When trigonal Cd₂AsI in #156 is calculated with PBE+D3(BJ), the formation energy is -0.3 eV per atom.

We ran PBE on the point defect Cl_Se in pyrite-type cobalt diselenide (doped with 6.25% chlorine) and found that its N(E) within ~0.4 eV of EF is 0.562 states/eV per atom, its spin polarization near EF is 14.70 %, its M_tot per cell is 6.203 μB and its largest on-site spin moment is 0.917 μB.

We ran PBE0@PBE on the trigonal AlGaN₂ (112̄0) surface in #156 (film thickness 9.4 Å) and found that its conduction band minimum below the vacuum level is 2.7 eV.

When the MnP-type tungsten phosphide (001) surface in #62 (film thickness 9.4 Å) is calculated with PBE, the mean nearest-neighbour distance is 2.457 angstrom, the slab thickness between the outermost nuclei is 8.483 angstrom and the minimum distance between any two atoms is 2.428 angstrom.

When the hexagonal PtLi (112̄0) surface in #187 (film thickness 6.9 Å) is calculated with PBE (remark: doubtful), the N(E) within ~0.2 eV of EF is 0.509 states/eV per atom.

When the orthorhombic NiPdSi₂ (010) surface in #26 (film thickness 5.8 Å) is calculated with PBEsol, the mean nearest-neighbour distance is 2.326 angstrom, the slab thickness between the outermost nuclei is 4.700 angstrom and the minimum distance between any two atoms is 2.293 angstrom.

When the aluminum antimonide (110) surface (film thickness 6.5 Å) is calculated with HSE06, the valence band maximum below the vacuum level is 5.3 eV. In the lab, the (110) surface of AlSb (F-43m) shows an ionisation energy of 5.22 eV ((110) face).

We ran PBEsol on the point defect Bi_Sc⁰ in a sheet of ScGeBiTe₄ (cell size N_atoms = 28) (remark: doubtful) and found that its conduction band minimum below the vacuum level is 4.7 eV.

When the point defect Zr_Hf in orthorhombic perovskite strontium hafnate in #62 (site fraction 1/8) is calculated with r2SCAN, the ΔE_sub is 0.3 eV.

When the point defect Tl_Cd (next to 4 Se) in monoclinic ZnCdSSe in #8 (+1.5% biaxial strain in the (112̄0) plane (indexed on the ordered cell), 12.5% Tl doping) is calculated with LDA, the calculated HOMO-LUMO gap is 0.000 eV.

We ran PET-MAD-S 1.6 (machine-learned potential) on the (11-20) surface of InAlSb2 in R3m (6.8 Å film) and found that its γ_surf is 0.6 J m-2.

We ran r2SCAN on a neutral Mg vacancy (next to 6 Mg and 6 Sn) in Mg2Sn in P-62m (36-atom cell) and found that its N(E) within ~0.4 eV of EF is 0.409 states/eV per atom.